DFT results

* Sr5Se4Te (Immm), lattice fixed to that of Ba5Se4Te: evGW@r2SCAN calculated direct gap E_g,dir 3.812 eV
* Ge6Se2Te3S (C2): sX-LDA calculated direct gap E_g,dir 0.278 eV
* Si4GeSn3 (Pmm2): HISS calculated direct gap E_g,dir 0.764 eV
* CdSb2PbO6 (R3): HSE calculated direct gap E_g,dir 2.579 eV
* cubic antiperovskite Sr3NSb: HSE calculated direct gap E_g,dir 0.973 eV [lab value: band gap = 1.15 eV (powder, diffuse reflectance)]
* Pb5Mg2S5Se2 (R3m): HSE calculated direct gap E_g,dir 1.033 eV
* K2CsI3 (P-3m1): rSCAN calculated direct gap E_g,dir 4.349 eV
* HfO2 (Pmn21), +2.25% shear, axes [100] and [010]: HSE calculated direct gap E_g,dir 5.776 eV [lab value: unstrained HfO2 (monoclinic, P21/c): smallest direct gap = 5.61 eV (powder, 300 K, diffuse reflectance)]